Computed values

Task: estimate the LDA result for γ-TiCu [P4/nmm] (+3% biaxial strain in the (001) plane, other dimensions held).
Answer: computed band gap 0.00 eV

Q: What does HSEsol give for tetragonal HfSnC₂ [P4̄m2]?
A: The computed band gap is 1.34 eV.

Q: What does PW91 give for tetragonal ZrTaB₂ [P4/mmm]?
A: The computed band gap is 0.00 eV.

Q: What does PBEsol give for zinc-blende CdTe [F-43m] (+1.5% biaxial strain in the (001) plane, other dimensions held)?
A: The computed band gap is 0.53 eV.
Experimentally, unstrained CdTe (F-43m) has a band gap of 1.49 eV (300 K).

Task: estimate the revPBE result for rock-salt ZrC (+1.12% shear strain between [110] and [001]).
Answer: computed band gap 0.00 eV

Q: What does GLLB-SC give for cubic ZnO [F4̄3m] (-2% uniaxial strain along [001])?
A: The computed band gap is 2.13 eV.
In the lab, unstrained ZnO (zinc blende, F-43m) shows a band gap of 3.27 eV.

Q: What does PW91 give for Hf2WCN2 [P3m1] (on the lattice of Nb2WCN2)?
A: The computed band gap is 0.00 eV.

Task: estimate the HSE06@PBE result for ZnTe (+3% uniaxial strain along [111], other dimensions held).
Answer: computed band gap 1.96 eV
Experiment gives unstrained ZnTe (F-43m) a band gap of 2.39 eV (2 K).

Task: estimate the PBEsol result for wurtzite SiC (-1.5% biaxial strain in the (10-10) plane).
Answer: computed band gap 2.06 eV
In the lab, unstrained SiC (2H, P63mc) shows a band gap of 3.2 eV.

Q: What does LDA give for tetragonal CsKH₂ [P4/mmm]?
A: The computed band gap is 1.41 eV.

Task: estimate the r²SCANh result for zinc-blende GaAs [F-43m] (-4.5% biaxial strain in the (111) plane).
Answer: computed band gap 1.54 eV
In experiments on unstrained GaAs (F-43m), the band gap is 1.42 eV (300 K).

Q: What does PBE+D3+U give for rhombohedral ZnSiN₂ [R3̄m] (+2% biaxial strain in the (11-20) plane, other dimensions held)?
A: The computed band gap is 2.28 eV.

Q: What does PBE give for rhombohedral NaBiSe₂ [R3̄m]?
A: The computed band gap is 1.08 eV.

Task: estimate the PBE result for TiAgAl2 [I-4m2].
Answer: computed band gap 0.00 eV

Q: What does r²SCAN+D3(BJ) give for tetragonal TiNbCN [P4/mmm]?
A: The computed band gap is 0.00 eV.

Task: estimate the HSE06 result for A-type Y₂O₃ [P3̄m1].
Answer: computed band gap 5.81 eV
In experiments on Y2O3 (Ia-3), the band gap is 5.6 eV (approximate).

Q: What does HSE06@PBE give for chalcopyrite AgAlSe2 [I-42d]?
A: The computed band gap is 2.20 eV.
Measurements on AgAlSe2 (I-42d) find a band gap of 2.55 eV.

Q: What does PW91 give for w-BN [P63mc]?
A: The computed band gap is 5.23 eV.
As measured, BN (phase not stated) has a band gap of 6.4 eV (300 K, indirect).

Task: estimate the PW91 result for tetragonal LuTiN₂ [P4/mmm].
Answer: computed band gap 0.00 eV

Task: estimate the LDA result for hexagonal Mo₂SiP [P6̄m2].
Answer: computed band gap 0.00 eV

Task: estimate the LDA result for tetragonal GaAlAs₂ [P4̄m2].
Answer: computed band gap 1.11 eV

Q: What does HSE06@PBE give for akimotoite (MgSiO₃) [R3̄]?
A: The computed band gap is 8.00 eV.
As measured, MgSiO3 (enstatite, Pbca) has a band gap of 8.8 eV (300 K, normal-incidence specular reflectance).

Q: What does PBE0@PBE give for tetragonal Ga₃P₂Sb [I4̄m2] (on the lattice of Ga3P2As)?
A: The computed band gap is 1.98 eV.
When Ga3P2Sb (alloy, F-43m) is measured, the band gap is 1.65 eV (film).

Task: estimate the GW (G0W0 from PBE) result for cubic PbTe [Fm3̄m] (on the lattice of CaTe).
Answer: computed band gap 0.72 eV
In the lab, unstrained PbTe (rock salt, Fm-3m) shows a band gap of 0.32 eV (300 K, earlier experiment).